Computed values

crystal  symmetry  system  method  remark  result  measured
hexagonal GeZr2  P-62m  -  GGA-PBEsol  -  density of states within about 0.2 eV of the Fermi level 0.682 states/eV per atom; shear modulus (Hill average) 71.35 GPa; Young's modulus (Hill average) 181.1 GPa; elastic constant C11 227.3 GPa; elastic constant C12 83.28 GPa; elastic constant C13 92.47 GPa  -
cubic AuMgPdZn  F-43m  (110) face, film 8.8 angstroms in thickness  GGA-PBEsol  -  work function 4.39 eV  -
hexagonal N2WZr  P-6m2  neutral tungsten self-interstitial, 32-atom supercell, elemental reference states  GAM  doubtful: it includes the strain energy of another functional's geometry  defect formation energy 3.86 eV  -
tetragonal CuMo2Ru  P4mm  (110) face, film 6.7 angstroms in thickness  optB88-vdW  doubtful: it includes the strain energy of another functional's geometry  surface energy 2.38 J/m2  -
orthorhombic Ag2FeSe4Sn  Pmn2_1  lead atom occupying a tin lattice site, 1 of 4 replaced  GGA-PBEsol  doubtful: it includes the strain energy of another functional's geometry  substitution energy 0.00 eV  -
tetragonal GeSiZr4  P4/mcc  (101) face, film 4.1 angstroms in thickness  r²SCAN  -  density of states within about 0.2 eV of the Fermi level 0.962 states/eV per atom  -
tetragonal NbRu4Ta3  P4/mmm  -  WC  -  density of states within about 0.4 eV of the Fermi level 0.843 states/eV per atom  -
W2Mo3AlN6  P3m1  neutral W-on-Al antisite, 48-atom cell, from the pure elements  PET-OMAD-S (machine-learned potential)  -  defect formation energy 2.57 eV  -
RbBeI3  C2/m  -  GGA-PBEsol  -  lowest optical phonon at the zone centre (negative if imaginary) 17.96 cm⁻¹  -
tetragonal GeS4Sc5  I4/m  (001) face, film 10.4 angstroms in thickness  optB86b-vdW  -  work function 3.34 eV  -
orthorhombic Al6Co3NiRu2  Pmmm  neutral aluminum-on-cobalt antisite defect (site 1 of 2), 24 atoms per supercell  HSE  -  density of states within about 0.4 eV of the Fermi level 0.194 states/eV per atom; spin polarisation near the Fermi level 12.07 %; net spin moment of the cell 3.85 μB; largest spin moment on one atom 1.457 μB  -
Y5Co2Si  Fmmm  Fe substituting for Co (site 1 of 2), 1 in 8  r²SCAN  doubtful: the cells may be in different spin or electronic states, so their differences needn't come from the stated change  substitution energy -0.29 eV  -
rhombohedral AuP8Pd3  R-3  -  vdW-DF-C09  -  density of states within about 0.4 eV of the Fermi level 0.352 states/eV per atom  -
SnSi7Ge8  P3m1  neutral O interstitial, 32-atom cell, from the pure elements  HSE  doubtful: it includes the strain energy of another functional's geometry  defect formation energy -2.07 eV  -
3R beta-CCuNS  R3m  platinum atom occupying a copper lattice site, 1 of 8 replaced  HSE  doubtful: the run may have ended in a false, metastable or unconverged electronic or spin state  computed widest gap near the Fermi level 2.687 eV  undoped CCuNS (beta, hexagonal (rhombohedral), R3m): band gap 3.6 eV (powder, UV-visible absorption)
1T-ZrTe2  P-3m1  -  HSE  doubtful  density of states within about 0.4 eV of the Fermi level 0.162 states/eV per atom  -